Formula; Space group; Theory; Remark; Result; lab value
B1 zirconium(III) nitride; -; PBE+SOC; -; "elastic stiffness coefficient c44 116.5 GPa; Poisson's ratio νH in the Hill approximation 0.248; longitudinal acoustic velocity (polycrystalline average) 7.795 km s⁻¹; S-wave velocity of the polycrystalline material 4.515 km s⁻¹; θD from elastic constants 647.9 K"; C44 138 GPa (295 K, neutron scattering), Poisson's ratio 0.26, Debye temperature 515 K (B1, calorimetric, computed per mole of metal atoms, not per mole of all atoms, low-temperature specific heat)
Cd6SSe2Te3; P3m1, No. 156; Stillinger-Weber (force field); -; elastic stiffness coefficient c44 23.45 GPa; -
NbMo; Pm-3m, No. 221; PET-MAD-S 1.6 (machine-learned potential); -; "elastic stiffness coefficient c44 46.93 GPa; Poisson's ratio νH in the Hill approximation 0.322; longitudinal acoustic velocity (polycrystalline average) 4.995 km s⁻¹; S-wave velocity of the polycrystalline material 2.559 km s⁻¹; θD from elastic constants 332.9 K"; Nb0.5Mo0.5 (alloy, bcc, Im-3m): Debye temperature 380 K (calorimetric)
ordered Cd0.5Zn0.5O; P3m1, No. 156; vdW-DF2; doubtful; "elastic stiffness coefficient c44 23.95 GPa; Poisson's ratio νH in the Hill approximation 0.370; longitudinal acoustic velocity (polycrystalline average) 4.979 km s⁻¹; S-wave velocity of the polycrystalline material 2.260 km s⁻¹; θD from elastic constants 303.9 K"; -
CrMoN2; P3m1, No. 156; MACE-MPA-0 (machine-learned potential); -; "elastic stiffness coefficient c44 158.5 GPa; Poisson's ratio νH in the Hill approximation 0.297; longitudinal acoustic velocity (polycrystalline average) 8.682 km s⁻¹; S-wave velocity of the polycrystalline material 4.663 km s⁻¹; θD from elastic constants 737.9 K"; -
YSb5O12; R-3m, No. 166; MACE-MPA-0 (machine-learned potential); -; "elastic stiffness coefficient c44 37.40 GPa; Poisson's ratio νH in the Hill approximation 0.272; longitudinal acoustic velocity (polycrystalline average) 5.285 km s⁻¹; S-wave velocity of the polycrystalline material 2.959 km s⁻¹; θD from elastic constants 405.1 K"; -
Ba3P; P63/mcm, No. 193; MACE-MPA-0 (machine-learned potential); -; "elastic stiffness coefficient c44 1.31 GPa; Poisson's ratio νH in the Hill approximation 0.301"; -
ordered InTe0.5Se0.5; R3m, No. 160; PET-OMat-S+D3(BJ) (machine-learned potential); -; elastic stiffness coefficient c44 10.96 GPa; -
Pb2TiMnO6; P4/mmm, No. 123; PET-OMat-S (machine-learned potential); -; elastic stiffness coefficient c44 94.33 GPa; -
HgZnSe2; P3m1; SevenNet-l3i5 (machine-learned potential); -; "elastic stiffness coefficient c44 14.05 GPa; Poisson's ratio νH in the Hill approximation 0.349; longitudinal acoustic velocity (polycrystalline average) 3.246 km s⁻¹; S-wave velocity of the polycrystalline material 1.561 km s⁻¹; θD from elastic constants 173.9 K"; -
VSnS4; P3m1, No. 156; PET-OMat-S+D3(BJ) (machine-learned potential); -; elastic stiffness coefficient c44 7.21 GPa; -
body-centered cubic elemental tantalum; -; DFT-PBEsol; -; elastic stiffness coefficient c44 79.58 GPa; C44 81.8 GPa (bcc, single crystal, 300 K, adiabatic)